DFT results

Formula, Space group, System, Functional, Remark, Result, observed
AuInSe2, No. 115, -, r2SCAN, -, formation energy -0.37 eV per atom, -
BaSrRu2O6, Imm2, -2% biaxial strain in the (001) plane, r2SCAN, -, net spin moment 0.40 μB per atom, -
GeSe, -, sheet, HSE06, -, electron affinity (EA) 3.18 eV, -
AgAuCo2In8, No. 89, -, PBEsol, -, near-E_F spin polarization -5.62 %; max. atomic spin moment m_s 0.155 μB, -
W2MoSe9, No. 65, -, PET-OMAD-S (machine-learned potential), -, lowest optical-branch frequency at the BZ center (negative for an imaginary mode) -99.61 1/cm, -
Hf3Zr3Ge2O16, No. 5, -, PBE, -, mean bond length between the Ge site and its 4 nearest neighbours 1.807 angstrom, -
InB4N3As2, No. 8, -, r²SCAN+rVV10, -, calculated band gap 0.43 eV, -
Pb4SSe2Te, No. 25, -1.5% biaxial strain in the (001) plane, GFN1-xTB (tight binding), -, volume per atom 27.8 A^3/atom, -
CsCl, No. 225, on the lattice of RbCl, PBEsol, -, average nearest-neighbor distance 3.272 angstrom; mean bond length between the Cs site and its 6 nearest neighbours 3.272 angstrom, -
Sr2MoNbO6, P4/mmm, -, LDA, -, "near-Fermi-level density of states (DOS, window half-width ≈ 0.2 eV) 0.226 states/eV per atom", -
SnGeSi4, No. 156, +1.5% uniaxial strain along [1-100], GFN1-xTB (tight binding), -, strain energy per atom 1.401 meV/atom; stress along the uniaxial loading direction (positive for tension) 1.299 GPa, -
Fe2CoNi3B6, Amm2, -1.5% biaxial strain in the (010) plane, revTPSS, -, net spin moment 0.23 μB per atom, -
SnSi4Ge5, I-4, +2% uniaxial strain along [100], PBEsol, -, calculated band gap 0.37 eV, -
Nb3VC2, No. 156, +1.2% shear strain between [0001] and [11-20], HSE06+D3(BJ), -, calculated band gap 0.00 eV, -
Rb2O6BrCl, No. 8, on the lattice of Cs2O6BrCl, PBE0@PBE, -, calculated band gap 6.53 eV, -
TaNb3C4, No. 44, -, MACE-MPA-0 (machine-learned potential), -, formation energy -0.21 eV per atom, -
LiAgNb2O6, R3, +3.6% biaxial strain in the (0001) plane, GLLB-SC, doubtful, hole conductivity effective mass (directional harmonic mean) 2.797 mₑ, -
LiGaTe2, No. 166, -, PBEsol, -, lowest optical-branch frequency at the BZ center (negative for an imaginary mode) 50.56 1/cm, -
GeBi2Te4, No. 166, +2% biaxial strain in the (0001) plane, rev-vdW-DF2, -, volume per atom 33.1 A^3/atom, unstrained GeBi2Te4 (R-3m): volume 29.61 Å³/atom (diffraction)
Hf3AlN, No. 63, +1.5% biaxial strain in the (001) plane, PBE, -, "near-Fermi-level density of states (DOS, window half-width ≈ 0.2 eV) 0.486 states/eV per atom; strain energy per atom 6.272 meV/atom; average in-plane normal stress (+ tensile, − compressive) 3.957 GPa", -
MgZrO3, No. 8, -1.2% biaxial strain in the (001) plane, r2SCAN, -, "strain energy per atom 3.328 meV/atom; average in-plane normal stress (+ tensile, − compressive) -3.542 GPa", -
HfOsSi, No. 189, +1.2% uniaxial strain along [11-20], r2SCAN, -, mean lateral strain ε_lat -0.345 %, -
TiIr3O8, No. 65, +1% uniaxial strain along [001], PBEsol, -, "near-Fermi-level density of states (DOS, window half-width ≈ 0.4 eV) 0.407 states/eV per atom; strain energy per atom 1.152 meV/atom; stress along the uniaxial loading direction (positive for tension) 3.593 GPa", -
Sc5AlN6, No. 187, -, PET-OMAD-S+D3(BJ) (machine-learned potential), -, lowest optical-branch frequency at the BZ center (negative for an imaginary mode) 139.4 1/cm, -
Mg2SnSiO6, No. 146, -, HSEsol, -, calculated band gap 5.00 eV, -
Sr7CaTi8O24, No. 221, +1% biaxial strain in the (111) plane, PET-OMat-S (machine-learned potential), -, volume per atom 12.4 A^3/atom, -
PtPdIr2Si4, No. 6, -, MACE-MPA-0 (machine-learned potential), -, formation energy -0.68 eV per atom, -
Pt6InSb, No. 123, -, PET-MAD-S 1.6 (machine-learned potential), -, C44 64.75 GPa; polycrystalline Poisson's ratio ν (Hill average) 0.355; longitudinal sound velocity v_l (polycrystalline) 3.719 km s⁻¹; polycrystalline shear wave velocity 1.761 km s⁻¹; elastic Debye temperature θ_D 232.1 K, -
ilmenite-type LiTaO3, No. 148, -, r2SCAN, doubtful: it includes the strain energy of another functional's geometry, formation energy -2.92 eV per atom, "LiTaO3 (hexagonal, R3c): formation enthalpy -1419.2 kJ/mol, or -2.9418 eV/atom (298 K)"
BaCuGaP2, No. 119, +0.5% uniaxial strain along [100], SevenNet-0 (machine-learned potential), -, strain energy per atom 0.112 meV/atom; stress along the uniaxial loading direction (positive for tension) 0.344 GPa, -
TiGeSi, No. 15, -, r2SCAN, -, "near-Fermi-level density of states (DOS, window half-width ≈ 0.2 eV) 0.338 states/eV per atom", -
LaLuTa2O8, No. 5, -1% biaxial strain in the (001) plane, PBE, -, volume per atom 12.9 A^3/atom, -